Simulation summary

- Zn3CdMgO5 (Imm2): r²SCAN formation energy per atom -1.76 eV/atom
- Al2Ni (Cmmm): optB86b-vdW (remark: doubtful: it includes the strain energy of another functional's geometry) formation energy per atom -0.33 eV/atom
- VFeCoGe (F-43m), on the lattice of VFeCoSi: PBEsol magnetic moment 0.48 μB per atom; vs lab value: unstrained VFeCoGe (alloy, Im-3m): saturation moment per atom = 0.4481 μB (100 K, magnetization isotherm to 3 T)
- Li2Rb2GeO4 (C2/m): LDA (remark: doubtful: it includes the strain energy of another functional's geometry) formation energy per atom -1.95 eV/atom
- AlTi3C (Pm-3m): r²SCAN unit-cell edge length a 4.167 Å, density 4.190 g/cc, average nearest-neighbor distance ⟨dNN⟩ 2.256 Å, minimum distance from C to its nearest neighbors 2.084 Å, distance from C to its farthest first-shell neighbor 2.084 Å; vs lab value: a = 4.15 Å (ordered fcc)
- IrCoCu2S4 (Pm): LDA formation energy per atom -0.38 eV/atom
- TiCsO6I (P312), -3% isotropic strain within the (0001) plane: r2SCAN+D3(BJ) volume 16.6 Å³/atom
- Li2Rb2SeTe (P4mm): PET-MAD-S 1.6 (machine-learned potential) min. optical phonon freq. at Γ (imag. as negative) 61.54 cm⁻¹
- Zn3Mg2STe4 (R3m): CAM-B3LYP computed band gap 4.60 eV
- Cu2SiTe3 (Imm2): r²SCAN formation energy per atom -0.11 eV/atom
- Ni2PdVGe2 (P4mm): r²SCAN density 8.740 g/cc, average nearest-neighbor distance ⟨dNN⟩ 2.414 Å, unit-cell edge length a 3.588 Å, unit cell dimension c 6.199 Å, average distance from the V site to its 9 nearest neighbors 2.653 Å
- LaOBr (P4/nmm), at 1 GPa: PBEsol computed minimum vertical band gap 3.576 eV; vs lab value: LaOBr (P4/nmm) at ambient pressure: optical gap = 5.35 eV (powder, diffuse reflectance edge)